DFT results

BeRhCa (Pnma, #62) | DFT (PBE) | crystallographic density D_x 4.85 g cm⁻³ | E_compound − E_competing phases 117 meV per atom | E_coh 4.11 eV atom⁻¹ | density of states at the Fermi level 0.44 per eV per atom
aluminum phosphate-5 (P6cc, #184) | hybrid DFT (HSE06) | calculated band gap 7.39 eV [experiment: AlPO4 (phase not stated): optical gap 8.1 eV]
CrUB4 (Pbam, #55) | DFT (r2SCAN) | crystallographic density D_x 9.40 g cm⁻³ | E_compound − E_competing phases -3 meV per atom | E_coh 6.19 eV atom⁻¹ | density of states at the Fermi level 0.42 per eV per atom
BaSi3P2S4 (C2) | r2SCAN+rVV10 | mean atomic volume 22.7 Å³ per atom
CdSb (cadmium antimonide) (Pbca, #61) | r2SCAN+rVV10 | G 22 GPa | E-modulus 57 GPa
Mn2Rh3Ge (Immm) | r2SCAN+rVV10 | total magnetic moment per atom 1.52 Bohr magnetons per atom
TiCoI5 (Cmme, #67) | r2SCAN+U+rVV10 | mean atomic volume 38.5 Å³ per atom
CrGa2HgCl8 (P-1, #2) | r2SCAN+U | mean atomic volume 28.4 Å³ per atom
Zr2Si (dizirconium silicide) (I4/mcm, #140) | DFT (PBE) | mean atomic volume 19.4 Å³ per atom [experiment: volume 19.39 Å³/atom (diffraction)]
Hf3Y2Ca3O12 (P1, #1) | DFT (r2SCAN) | total magnetic moment per atom 0.00 Bohr magnetons per atom
CrBeF6 (R-3, #148) | r2SCAN+U | crystallographic density D_x 3.66 g cm⁻³ | E_compound − E_competing phases 87 meV per atom
InCu2ZrY (P42/mnm, #136) | DFT (r2SCAN) | crystallographic density D_x 7.26 g cm⁻³ | E_coh 4.36 eV atom⁻¹ | density of states at the Fermi level 0.38 per eV per atom
Ti3MoB6 (Amm2) | DFT (r2SCAN) | E_form -1.00 eV atom⁻¹
CoIBr (I212121, #24), element: Co | r2SCAN+U+V (U and V by linear response) | maximum atomic moment m_max within r²SCAN+U+V 2.68 Bohr magnetons
Tl2HfCl6 (thallium hafnium chloride) (Fm-3m, #225) | HSEsol | calculated E_g (direct) 5.16 eV | bandgap calculated with spin–orbit coupling (SOC) 4.86 eV | crystallographic density D_x 5.41 g cm⁻³ | E_compound − E_competing phases 6 meV per atom [experiment: density 5.25 g/cm³]
Ta2PbCs2O7 (Imm2, #44) | DFT (r2SCAN) | E_form -2.57 eV atom⁻¹
NdSb4Te4 (P-3m1, #164) | r2SCAN+rVV10 | crystallographic density D_x 6.40 g cm⁻³ | density of states at the Fermi level 0.445 per eV per atom
ThTi2N4 (P21/m) | DFT (r2SCAN) | calculated E_g (direct) 0.60 eV
LaRh2B2C (I4/mmm) | DFT (r2SCAN) | mean atomic volume 13.0 Å³ per atom
Ca2BaF6 (P-3m1, #164) | hybrid DFT (HSE06) | calculated E_g (direct) 8.98 eV | crystallographic density D_x 3.90 g cm⁻³ | E_compound − E_competing phases 50 meV per atom
Ta3TeSe5 (Cm, #8) | optB86b-vdW | crystallographic density D_x 8.59 g cm⁻³ | E_compound − E_competing phases 12 meV per atom | density of states at the Fermi level 0.88 per eV per atom
HgRhMn2 (I4/mmm, #139) | DFT (r2SCAN) | highest magnetic moment on any atom 4.05 Bohr magnetons | μ_0M 0.00 T | magnitude of the spin polarisation of the Fermi-level density of states 0.0 % | energy gain of the FM state over the most stable alternative spin configuration -98 meV per magnetic atom
TiSrN2 (I-42d, #122) | r2SCANh | mean atomic volume 15.5 Å³ per atom
IrSnBr (P213, #198) | vdW-DF3-opt2 | crystallographic density D_x 9.95 g cm⁻³ | E_compound − E_competing phases 322 meV per atom
Li2RuO3 (lithium ruthenate) (C2/c, #15) | DFT (r2SCAN) | crystallographic density D_x 5.15 g cm⁻³ | E_compound − E_competing phases 13 meV per atom | E_coh 4.70 eV atom⁻¹ | density of states at the Fermi level 0.23 per eV per atom
GaYBa2Te5 (Cmc21, #36) | hybrid DFT (HSE06) | calculated band gap 1.08 eV [experiment: band gap 1.08 eV (powder, diffuse reflectance)]
CuLi5O4 (C2/m, #12) | hybrid DFT (HSE06) | calculated E_g (direct) 1.61 eV
perovskite strontium ferrate(IV) | DFT (r2SCAN) | highest magnetic moment on any atom 3.21 Bohr magnetons | μ_0M 0.82 T | magnitude of the spin polarisation of the Fermi-level density of states 10 % | energy gain of the FM state over the most stable alternative spin configuration 6 meV per magnetic atom [experiment: ordered moment 2.7 μB (perovskite, for Fe, 77 K, helical spin structure), saturation moment per atom 0.7 μB (in a saturating field, 4 K, pulsed-field magnetization along [111])]
OsO2F (C2, #5) | a study of an altermagnet's splitting in HSE06 (with r2SCAN+rVV10's k-mesh correction) | HSE06 mean altermagnetic band splitting 0.160 eV
LiAsO3 (lithium metaarsenate) (R3c, #161) | r2SCAN+U | crystallographic density D_x 5.07 g cm⁻³ [experiment: LiAsO3 (C2/c): density 3.66 g/cm³ (single crystal, pycnometry)]
Ba3Ge7S17 (P1), compare: mixture | LDA against the same mixture | E(compound) − E(competing-phase mixture) in DFT-LDA 20 meV per atom
Zn4Pd4Tm3 (Immm, #71) | DFT (PBE) | G 20 GPa | E-modulus 56 GPa